{"compound": "AuCu5Al2", "space_group": "I4/mmm", "method": "DFT (r2SCAN)", "formation energy from the elements [eV atom⁻¹]": -0.2}
{"compound": "InZn2Sn", "space_group": "Fm-3m", "method": "LAK", "density of states N(E) averaged over approximately EF ± 0.2 eV [states/eV per atom]": 0.424}
{"compound": "Cs2CuAgPo2", "space_group": "P-4m2", "method": "PBEsol0", "theoretical band gap [eV]": 1.5}
{"compound": "β-silver aluminum oxide", "experiment": "band gap = 2.95 eV (powder)", "method": "mBEEF", "theoretical band gap [eV]": 1.4}